Computed values

tetradymite-type Bi₂Se₂Te, (0001) in-plane biaxial strain of -1.5% by HSE06+D3(BJ) (remark: without LO-TO splitting) → highest phonon wavenumber at q = 0 (without LO–TO splitting) 187 cm⁻¹; vs experiment: unstrained Bi2Se2Te (rhombohedral tetradymite-type, R-3m): highest zone-centre phonon = 159 cm⁻¹ (300 K, polarised micro-Raman)
tellurium (Te) (R3̄), at p = 1.5 GPa by DFT-r2SCAN (remark: without LO-TO splitting) → highest phonon wavenumber at q = 0 (without LO–TO splitting) 132 cm⁻¹; vs experiment: Te (crystalline tellurium (helical chains), P3121) at ambient pressure: highest zone-centre phonon = 144 cm⁻¹ (Raman spectroscopy)
spinel cadmium indate, +0.5% axial strain in the [001] direction by PBE0 (remark: without LO-TO splitting) → highest phonon wavenumber at q = 0 (without LO–TO splitting) 611 cm⁻¹
CdZnGe₂Bi₄ (I4̄), -4.5% biaxial strain parallel to (001), zero out-of-plane strain by DFT-r2SCAN (remark: without LO-TO splitting) → highest phonon wavenumber at q = 0 (without LO–TO splitting) 211 cm⁻¹
ordered CdS₀.₂₅Se₀.₇₅ (P4̄3m) by DFT-r2SCAN (remark: without LO-TO splitting) → highest phonon wavenumber at q = 0 (without LO–TO splitting) 255 cm⁻¹
bismuth oxytelluride (Bi₂O₂Te) (I4/mmm), +1% axial strain in the [001] direction by DFT-r2SCAN (remark: without LO-TO splitting) → highest phonon wavenumber at q = 0 (without LO–TO splitting) 394 cm⁻¹
chalcopyrite copper indium telluride by BEEF-vdW (remark: without LO-TO splitting) → highest phonon wavenumber at q = 0 (without LO–TO splitting) 156 cm⁻¹
CaMg₂Pt₃ (P4/mmm) by DFT-HSE06 (remark: without LO-TO splitting) → highest phonon wavenumber at q = 0 (without LO–TO splitting) 322 cm⁻¹